DFT results

AgSnF6 (P-1), +1.5% biaxial strain in the (001) plane; DFT (LDA); lattice parameter a: 4.961 Å; unit-cell edge length b: 5.086 Å; c-axis lattice parameter: 5.540 Å; ρ: 5.213 g cm⁻³; average distance from each atom to its closest neighbor: 1.987 Å; shortest center-to-vertex distance in the Ag coordination polyhedron: 2.080 Å; vs experiment: AgSnF6 (P-1): a = 5.204, b = 5.253, c = 5.632 Å (powder, on the paper's own axes)
Janus SnSSe; PET-MAD-S 1.6+D3(BJ) (machine-learned potential); average volume per atom: 24 Å^3/atom